Calculations on GaAlN2 (P3m1) (uniaxial [0001] strain of +1.5%) with DFT (PBE) yield an effective mass of electrons of 0.23 mₑ.
Calculations on Hf4TiC2N3 (R3m) with PET-MAD-S 1.6 (machine-learned potential) yield a GH of 159.2 GPa, a Young's modulus (Voigt–Reuss–Hill average) of 386.2 GPa, an elastic constant C11 of 429.7 GPa, an elastic constant C12 of 118.8 GPa, an elastic constant C13 of 128.7 GPa and an elastic constant C33 of 404.3 GPa.
Calculations on a two-dimensional crystal of ScSbSeTe2 (+2% in-plane biaxial strain) with DFT-LDA (remark: without LO-TO splitting) yield an ω_max(Γ) of 246 1/cm.
With DFT (PBE), we obtain for SnSiGeO6 (P1) (under biaxial strain of -4.5% in the (001) plane) an effective mass of electrons of 0.47 mₑ.
With DFT (PBE), we obtain for Nb5CN4 (P-6m2) (at 12 GPa) a calculated VBM–CBM gap of 0.00 eV.
Calculations on Lu2GaScO6 (P4/mmm) (external pressure of 10 GPa) with mBJ yield a calculated minimum direct band gap of 4.478 eV.
With PET-OMat-S (machine-learned potential), we obtain for BiPb2TaO6 (C2/m) a minimum optical phonon frequency ω_min at the Γ point (imaginary modes negative) of -44.70 1/cm.
With B3LYP, we obtain for K4ZrCO6 (C2) (on the lattice of K4TiCO6) a calculated minimum direct band gap of 5.488 eV.
With optB88-vdW, we obtain for Pt3S2Se4 (C2/m) (remark: doubtful: it relaxed to a cell whose proportions differ from the given one's by over 8%) a minimum optical phonon frequency ω_min at the Γ point (imaginary modes negative) of 88.46 1/cm.
Calculations on CoPt3GeSi3 (Pm) with SevenNet-0 (machine-learned potential) yield a GH of 32.54 GPa, a Young's modulus (Voigt–Reuss–Hill average) of 91.56 GPa, a νH of 0.407, a polycrystalline longitudinal sound velocity of 4.293 km s⁻¹, a vt (polycrystal) of 1.702 km s⁻¹ and a Debye temperature derived from elastic moduli of 233.8 K.
Calculations on LiSbTe2 (Imma) with PET-OMat-S (machine-learned potential) yield a mean atomic volume of 28.6 Å^3/atom.
With DFT (PBEsol), we obtain for Al5PAs4 (R3m) an effective mass of electrons of 0.32 mₑ.
With DFT (PBE), we obtain for Ca3PBi (P-6m2) (on the lattice of Sr3PBi) an average nearest-neighbor distance of 3.071 Å and a first-shell ⟨d⟩ at the Ca site of 2.970 Å.
Calculations on PbSiCSn (R3m) (under +2.25% shear between [1-100] and [0001]) with rVV10 yield a DOS near EF (about ±0.2 eV) of 0.391 states/eV per atom, an average Fermi velocity of 7.611 10⁵ m/s, an E_strained − E_unstrained of -0.016 meV atom⁻¹ and a τ_shear of -0.016 GPa.
With DFT (PBEsol), we obtain for SnSi4Ge11 (Pm) (under biaxial strain of -1% in the (010) plane) an E_strained − E_unstrained of 2.272 meV atom⁻¹ and an average in-plane normal stress (+ tensile, − compressive) of -1.562 GPa.
With DFT (PBE), we obtain for Sn3SeTe2 (P-3m1) (under biaxial strain of +1.2% in the (0001) plane) a minimum optical phonon frequency ω_min at the Γ point (imaginary modes negative) of -31.56 1/cm.
With DFT (PBEsol), we obtain for LaYAl2O6 (Imm2) (under +5.4% shear between [001] and [100]) an effective mass of electrons of 0.86 mₑ.
Measurements on unstrained MnO2 (P42/mnm) find a volume of 9.24 Å³/atom (diffraction). With PET-OMat-S+D3(BJ) (machine-learned potential), we obtain for MnO2 (manganese dioxide) (P4_2nm) (under biaxial strain of -2% in the (001) plane) a mean atomic volume of 9.4 Å^3/atom.
Calculations on Ti2Nb2CoRu3 (Fmmm) (under biaxial strain of -1.5% in the (100) plane) with DFT (PBEsol) (remark: doubtful) yield a lattice parameter a of 6.280 Å, a lattice constant b of 8.522 Å, a lattice parameter c of 8.596 Å, a mass density of 9.294 g/cm^3, an average nearest-neighbor distance of 2.646 Å and a shortest bond length from Nb to its first coordination sphere of 2.646 Å.
With rVV10, we obtain for InBNSb (Cm) a mass density of 5.782 g/cm^3, an average nearest-neighbor distance of 1.867 Å, a lattice parameter a of 17.80 Å, a lattice constant b of 3.170 Å, a lattice parameter c of 5.562 Å and an angle between the a and c axes of the conventional cell of 106.9 deg.
With DFT-LDA, we obtain for CsCl-type CuZr (under biaxial strain of -1.5% in the (111) plane) a DOS near EF (about ±0.2 eV) of 1.291 states/eV per atom, an average Fermi velocity of 3.196 10⁵ m/s and an E_strained − E_unstrained of 5.008 meV atom⁻¹.
Calculations on CuPt-ordered InGaSb2 (under biaxial strain of -2% in the (11-20) plane) with DFT (PBEsol) yield a mean atomic volume of 30.8 Å^3/atom.
With r²SCAN+rVV10, we obtain for TiPtSe2Te2 (P-3m1) (external pressure of 1 GPa) a magnetic moment per atom of 0.05 μB/atom.
With DFT (PBE), we obtain for Li2VNbSe6 (P4/m) (same cell size and shape as Li2TaNbSe6) a DOS near EF (about ±0.2 eV) of 0.432 states/eV per atom, a spin polarization around the Fermi energy of 15.66 % and a largest atomic spin magnetic moment of 0.365 Bohr magnetons.
Calculations on Au3InSb (P2/m) (uniaxial [001] strain of -1.5%) with DFT (PBEsol) yield a calculated VBM–CBM gap of 0.00 eV.
Calculations on Ti5W3C4 (R3m) with PET-MAD-S 1.6 (machine-learned potential) yield an elastic constant C44 of 24.31 GPa.
With DFT (r2SCAN), we obtain for Ge7Sn (Amm2) an E_form of 0.04 eV atom⁻¹.
With DFT (PBEsol), we obtain for fluorite-type cobalt disilicide (Fm-3m) (under biaxial strain of +1.6% in the (001) plane, other dimensions fixed) (remark: without LO-TO splitting) an ω_max(Γ) of 330 1/cm.
With rSCAN, we obtain for TeMoO6 (P4mm) an effective mass of electrons of 0.33 mₑ.
With SCAN, we obtain for Hf3VWC5 (R3m) (remark: doubtful: it includes the strain energy of another functional's geometry) an E_form of -0.71 eV atom⁻¹.
With HSEsol, we obtain for berthierite (FeSb2S4) (Pnma) (at 8 GPa) (remark: doubtful: the k-points may have missed a band edge, or a crossing of bands) a calculated VBM–CBM gap of 1.29 eV.
Calculations on Zr3Si5C8 (P-4) with DFT (PBEsol) yield a calculated minimum direct band gap of 0.298 eV.